Ga4Si3P4N12 (No. 218) was studied in HSE06, where its calculated E_g^dir equals 5.65 eV. Co2Al4O9 (No. 147) was studied in r2SCAN, where its calculated E_g equals 1.74 eV. Within r2SCAN, SrAg2SiSe4 (No. 40) is found to have a bulk elastic modulus of 40 GPa. Within r²SCAN+rVV10, a (11-20)-oriented barium hexafluorogermanate surface (No. 166) is found to have an ionization potential of 9.41 eV. a (001)-oriented Ti2Mo2C3 surface (No. 12) was studied in r2SCAN, where its vacuum work function equals 3.75 eV. Within Boltzmann equation in r²SCAN, Mg2NbO2F3 (Pmn21) (temperature: 300) is found to have an isotropic average of the lattice thermal conductivity tensor at 300 K (Boltzmann transport, r2SCAN meta-GGA) of 11.62 W/m-K, a lowest directional κ_L at 300 K (r2SCAN) of 2.62 W/m-K, a lattice thermal conductivity anisotropy κ_max/κ_min at 300 K (r2SCAN) of 8.2, a mean fractional phonon linewidth ⟨Γ/ω⟩ at T = 300 K from r²SCAN of 1.2 % and a ratio of coherence conductivity κ_c to total lattice thermal conductivity κ_L at 300 K (BTE with the r2SCAN functional) of 2.87 %. The (103) surface of LaThRu2As2O2 (P4mm) was studied in r2SCAN, where its E_surf equals 1.38 J/m^2. ordered InAs0.6P0.4 (No. 5) was studied in r²SCAN+rVV10, where its volume equals 27.0 Å3/atom. Within r2SCAN, a (112)-oriented D022 TaPt3 surface is found to have an E_surf of 2.06 J/m^2. Within r2SCAN, a (111)-oriented HfPtZn2 surface (No. 225) is found to have an E_surf of 1.76 J/m^2. TeS (No. 154) was studied in r²SCAN+D4, where its calculated E_g^dir equals 1.01 eV. Within r2SCAN, V3Fe2SiN (No. 227) is found to have a volume of 10.9 Å3/atom. Al4Si4C7 (No. 164) was studied in HSE06, where its calculated E_g^dir equals 2.54 eV, its density ρ equals 3.12 g/cm³ and its energy relative to competing phases equals 85 meV/atom. a (21-31)-oriented Rb2K4O surface (No. 187) was studied in r2SCAN (remark: perhaps lowered by a distortion), where its E_surf equals 0.09 J/m^2. GaHfN2 (P3m1) was studied in r²SCAN+rVV10, from the optical spectrum, where its intraband plasma frequency equals 4.75 eV. Within anisotropic Eliashberg theory in PBEsol, LiAuGe (No. 194) is found to have a T_c (aniso. Eliashberg) of 3.1 K. Within r²SCANh, KNa2AgAu2Se3 (C2/m) is found to have a calculated E_g of 2.86 eV. K2LiVO4 (P21/c) was studied in r2SCAN, where its ΔH_f equals -2.43 eV per atom. Y2ThRu2 (No. 15) was studied in r2SCAN, where its magnetic moment equals 0.00 μB per atom. a (112)-oriented ordered Ga0.5Al0.5Bi surface (No. 115) was studied in r2SCAN, where its ionization potential equals 4.32 eV. Within r2SCAN, CsFe2Te2 (No. 65) is found to have a ΔH_f of -0.48 eV per atom. Within r²SCAN+U, LiNbO3-type MgTiO3 (R3c) is found to have a ΔH_f of -3.23 eV per atom. When MgTiO3 (R-3) is measured, the formation enthalpy is -1576.2 kJ/mol, or -3.2672 eV/atom. Pt2TiO6 (No. 136) was studied in r²SCAN, Reuss's bound at 300 K, where its bulk modulus in the Reuss approximation at T = 300 K from the r2SCAN meta-GGA equals 246.0 GPa. Within r²SCAN+rVV10, cadmium iodate (No. 14) is found to have a calculated E_g^dir of 3.92 eV. fcc neodymium (No. 225) was studied in r²SCAN+rVV10 (remark: 4f moments left out), where its magnetic moment equals 0.00 μB per atom. Within r2SCAN, TlAlSiO4 (No. 62) is found to have a density ρ of 5.10 g/cm³, an energy relative to competing phases of -35 meV/atom and a cohesive energy (E_coh) of 5.81 eV per atom. Within r2SCAN, Ti4N3 (C2/m) is found to have a ΔH_f of -1.75 eV per atom. InSnSe3 (No. 148) was studied in HSE06, where its calculated E_g^dir equals 1.32 eV. Within Boltzmann equation in PET-MAD, on a structure that the potential relaxed and DFT didn't, La2CuThO6 (No. 123) (temperature: 300) is found to have an average lattice thermal conductivity at 300 K from the Boltzmann transport equation with a machine-learned potential of 4.47 W/m-K, a κ_L,avg (300 K, isotopically pure, BTE, MLIP) of 4.48 W/m-K, an average phonon linewidth as a percentage of frequency at 300 K from a BTE calculation with a machine learning potential (MLP) of 4.84 %, a κ_C/(κ_P + κ_C) at 300 K (phonon BTE, ML potential) of 14.57 %, a relative contribution of four-phonon processes to the scattering of heat-carrying modes at 300 K, from the Boltzmann transport equation with a machine-learned potential of 5.1 % and a phonon mean free path at 50% cumulative lattice thermal conductivity at 300 K (BTE, machine-learning potential) of 6.9 nm. LaMnTe4 (No. 129) was studied in r²SCAN+rVV10, where its smallest eigenvalue of the plasma frequency tensor equals 0.03 eV, its plasma frequency anisotropy ω_p,mid/ω_p,max along the principal axes equals 1, its solar absorptance α_s (flat surface) equals 51 %, its luminous transmittance in daylight (10 nm film) equals 72 %, its Q_LSP (−ε′/ε″) at 633 nm equals 0.00 and its reflectance at 633 nm equals 40 %. ordered Hf0.5Ti0.5O2 (No. 109) was studied in PBE0, where its ΔH_f equals -3.38 eV per atom. When HfTiO4 (orthorhombic alpha-PbO2 type, disordered, Pbcn) is measured, the formation enthalpy is -2034 kJ/mol, or -3.513 eV/atom (powder, 298 K, oxide-melt solution calorimetry with tabulated oxide enthalpies). SiTe2 (Fdd2) was studied in r2SCAN, where its magnetic moment equals 0.00 μB per atom.